DFT results

When GeSe2 (#122) is calculated with DFT-HSE06, the calculated band-gap energy is 2.6 eV. In experiments on GeSe2 (P21/c), the band gap is 2.74 eV (at an unstated temperature).